crystal  symmetry  system  functional  volume [Å³/atom]  observed
LaHfNO2  Pmma  -  SevenNet-0 (machine-learned potential)  14.2  -
coesite (silica)  C2/c  (001)-plane biaxial strain: -4.5%  MACE-MPA-0 (machine-learned potential)  11.1  unstrained SiO2 (C2/c): volume = 11.39 Å³/atom (diffraction)